Computed values

When cubic CsI₃Sn (-1.6% biaxial strain in the (111) plane) is calculated with B3PW91, the theoretical smallest direct gap is 1.063 eV. When Cu₂InLaO₄ [C2/m] is calculated with PBE (remark: without LO-TO splitting), the highest zone-center phonon is 624 cm⁻¹. When AgAl₆Co₃Ir₂ [P3̄m1] is calculated with SCAN (remark: doubtful: it includes the strain energy of another functional's geometry), the formation energy is -0.71 eV per atom. We ran LAK on B₄Co₃LaO₁₂ [R32] (+2% biaxial strain in the (0001) plane) and found that its hole mass (harmonic mean over directions) is 2.461 m_e. We ran PBE on a 2D sheet of Te₂W (-0.8% biaxial strain in its plane) and found that its work function is 4.30 eV. When AlCCrTa [P3̄m1] (at 5 GPa) is calculated with r2SCAN, the volume is 12.4 Å³ per atom. We ran PBEsol on AgCu₇O₄ [R3̄m] (remark: doubtful) and found that its transverse speed of sound in a polycrystal is 0.845 km/s and its elastic Debye temperature is 121.8 K. When GeSnO4 [P-4m2] is calculated with PET-OMAD-S (machine-learned potential) (remark: doubtful: the cell is unstable against strain in DFT), the elastic constant C11 is 227.2 GPa, the elastic constant C12 is 292.2 GPa, the elastic constant C13 is 89.20 GPa, the elastic constant C33 is 153.4 GPa and the elastic constant C44 is -36.86 GPa. We ran r2SCAN on HfSe₄Zr [P2₁/m] (-3% uniaxial strain along [100]) and found that its hole mass (harmonic mean over directions) is 0.331 m_e, its energy relative to the unstrained cell is 5.625 meV/atom and its uniaxial stress, positive in tension is -2.518 GPa. When SnC [P3m1] is calculated with optB88-vdW, the density of states within about 0.2 eV of the Fermi level is 0.230 states/eV per atom. When 2H-WSSe [P63mc] (+2% biaxial strain in the (0001) plane) is calculated with r2SCAN+D3(BJ), the strain normal to the (0001) plane is -0.751 %. When AgHf₂ [I4/mmm] is calculated with CHGNet 0.3.0 (machine-learned potential) (remark: doubtful: it relaxed to a cell whose proportions differ from the given one's by over 8%), the volume is 20.5 Å³ per atom. When HfNBr [Pmmn] (at 8 GPa) is calculated with optB88-vdW, the volume is 18.5 Å³ per atom. Experimentally, HfNBr (Pmmn) at ambient pressure has a volume of 21.12 Å³/atom (diffraction). We ran PW91 on Ga₂Y [P6/mmm] and found that its bulk modulus is 74 GPa. When MnSnTe₃ [R3] is calculated with PBE, the lattice constant a is 7.348 Å, the lattice constant c is 18.60 Å, the density is 6.372 g/cm³ and the mean distance to the nearest neighbour is 2.771 Å. When MoN₂Ru [Cmc2₁] is calculated with PBEsol (remark: doubtful: it includes the strain energy of another functional's geometry), the formation energy is -0.07 eV per atom.